Calculated properties

1. Ba3LaTa3O12 (R3m): r2SCAN meta-GGA mean atomic volume 13.9 Å^3/atom
2. YbSbI6 (C2): r2SCAN+rVV10 mean atomic volume 41.2 Å^3/atom
3. RuBr4F6 (P21/c): r2SCAN+rVV10 mean atomic volume 19.3 Å^3/atom
4. K3NaAm2O6 (C2/c): r2SCAN meta-GGA mean atomic volume 16.2 Å^3/atom
5. Nb3MoRu2 (Cmmm): r2SCAN meta-GGA mean atomic volume 16.0 Å^3/atom
6. LiAl5S8 (F-43m): r2SCAN meta-GGA mean atomic volume 17.9 Å^3/atom
7. C12N2F10 (C2/c): r2SCAN+rVV10 mean atomic volume 11.1 Å^3/atom; vs lab value: volume = 12.19 Å³/atom (298 K, diffraction)
8. C14H13Cl2NO3 (P-1): r2SCAN+rVV10 mean atomic volume 10.2 Å^3/atom